Calculated properties

Q: What does PBEsol give for C1 Hf4 N2 (space group #67) (under 10 GPa pressure)?
A: The mean atomic volume is 12.7 Å³ per atom.

Task: estimate the r²SCAN result for cristobalite-type boron phosphate.
Answer: mean atomic volume 10.5 Å³ per atom
In the lab, BPO4 (I-4) shows a volume of 10.38 Å³/atom (diffraction).

Q: What does PBE give for Ba1 Cl2 F2 Pb1 (space group #166)?
A: The mean atomic volume is 27.0 Å³ per atom.

Q: What does LDA give for Ga1 In1 N1 Sb1 (space group #156) (-3% biaxial strain parallel to (0001))?
A: The mean atomic volume is 20.3 Å³ per atom.

Q: What does PET-OMat-S+D3(BJ) (machine-learned potential) give for antimony trioxide (space group #164) (under 3 GPa pressure)?
A: The mean atomic volume is 13.7 Å³ per atom.
Experiment gives Sb2O3 (Fd-3m) at ambient pressure a volume of 17.34 Å³/atom (diffraction).

Task: estimate the PBEsol result for Al3 N8 Sc5 (space group #187) (ordered P-6m2 structure with 25% unlike-atom pairs).
Answer: mean atomic volume 12.0 Å³ per atom

Q: What does r²SCAN+rVV10 give for C1 Hf1 Si1 Sn1 (space group #160)?
A: The mean atomic volume is 17.2 Å³ per atom.

Q: What does PBEsol give for RuCo2PdSi8 (space group Pmmm) (at 16 GPa)?
A: The mean atomic volume is 12.7 Å³ per atom.

Task: estimate the LDA result for NbW3S7Se (space group Pm) (-2% biaxial strain in the (001) plane).
Answer: mean atomic volume 16.9 Å³ per atom

Q: What does PBE+U give for C5 Eu2 Lu2 Ni2 (space group #25)?
A: The mean atomic volume is 15.2 Å³ per atom.

Q: What does GFN1-xTB (tight binding) give for WMoS3Se (space group P3m1) (at 2 GPa)?
A: The mean atomic volume is 17.2 Å³ per atom.

Q: What does PBE give for Heusler LiNi2Sn (+1% biaxial strain parallel to (110))?
A: The mean atomic volume is 13.7 Å³ per atom.
In the lab, unstrained LiNi2Sn (Fm-3m) shows a volume of 13.25 Å³/atom (diffraction).

Task: estimate the PBEsol result for In1 N2 Sc1 (space group #12) (-1% biaxial strain parallel to (001)).
Answer: mean atomic volume 11.8 Å³ per atom

Q: What does CHGNet 0.3.0 (machine-learned potential) give for B2 nickel monoaluminide (under 5 GPa pressure)?
A: The mean atomic volume is 11.7 Å³ per atom.
Experiment gives NiAl (Pm-3m) at ambient pressure a volume of 11.96 Å³/atom (diffraction).

Q: What does BLYP give for B1 aluminum nitride?
A: The mean atomic volume is 8.8 Å³ per atom.
As measured, AlN (P63mc) has a volume of 10.43 Å³/atom (diffraction).

Task: estimate the MACE-MPA-0 (machine-learned potential) result for GdScFe4 (space group F-43m) (at 6 GPa) (remark: not the ground state).
Answer: mean atomic volume 14.5 Å³ per atom